DFT results

Ti$_2$ON$_2$ (P1)
functional: hybrid DFT (HSE06)
calculated smallest valence-to-conduction band separation at the same k-point: 2.03 eV
calculated band-gap energy (incl. SOC): 2.03 eV

ordered Sr$_{2.5}$Ca$_{0.5}$Sb$_2$ (C2/m)
functional: hybrid DFT (HSE06)
calculated smallest valence-to-conduction band separation at the same k-point: 0.59 eV
calculated band-gap energy (incl. SOC): 0.47 eV
calculated smallest direct gap including spin–orbit coupling (SOC): 0.56 eV

pyrochlore Ca$_2$Ta$_2$O$_7$
functional: GW (G₀W₀@r2SCAN)
calculated smallest valence-to-conduction band separation at the same k-point: 4.62 eV
Z$_{VBM}$: 0.76
quasiparticle weight at the conduction band minimum: 0.80
calculated band-gap energy (incl. SOC): 4.56 eV
calculated smallest direct gap including spin–orbit coupling (SOC): 4.56 eV

La(OH)$_2$I (P2$_1$/m)
functional: hybrid DFT (HSE06)
calculated smallest valence-to-conduction band separation at the same k-point: 4.16 eV
calculated band-gap energy (incl. SOC): 3.82 eV
calculated smallest direct gap including spin–orbit coupling (SOC): 3.82 eV

KIn(SeO$_3$)$_2$ (Pnma)
functional: hybrid DFT (HSE06)
calculated smallest valence-to-conduction band separation at the same k-point: 4.80 eV
calculated band-gap energy (incl. SOC): 4.80 eV

Na$_5$OI$_2$Br (Immm)
functional: hybrid DFT (HSE06)
calculated smallest valence-to-conduction band separation at the same k-point: 3.55 eV
calculated band-gap energy (incl. SOC): 3.47 eV
calculated smallest direct gap including spin–orbit coupling (SOC): 3.47 eV

Ag$_5$CuF$_8$ (I$\bar{4}$)
functional: hybrid DFT (HSE06)
calculated smallest valence-to-conduction band separation at the same k-point: 1.85 eV

AgBO$_2$ (C2/c)
functional: hybrid DFT (HSE06)
calculated smallest valence-to-conduction band separation at the same k-point: 3.28 eV
calculated band-gap energy (incl. SOC): 3.18 eV

BaFe$_2$F$_7$ (P$\bar{1}$)
functional: hybrid DFT (HSE06)
calculated smallest valence-to-conduction band separation at the same k-point: 3.33 eV

CuPO$_3$F·2H$_2$O (P2$_1$/c)
functional: hybrid DFT (HSE06)
calculated smallest valence-to-conduction band separation at the same k-point: 4.37 eV

Zn5Se4S (R3m)
functional: GW (G₀W₀@r2SCAN)
calculated smallest valence-to-conduction band separation at the same k-point: 2.75 eV
Z$_{VBM}$: 0.78
quasiparticle weight at the conduction band minimum: 0.81
calculated band-gap energy (incl. SOC): 2.63 eV
calculated smallest direct gap including spin–orbit coupling (SOC): 2.63 eV
expt.: ZnS0.2Se0.8 (P63mc): band gap 2.84 eV (nanostructure, UV-vis absorption edge)

C$_8$H$_3$Cl$_2$FN$_2$ (P2$_1$/c)
functional: hybrid DFT (HSE06)
calculated smallest valence-to-conduction band separation at the same k-point: 3.68 eV
calculated band-gap energy (incl. SOC): 3.68 eV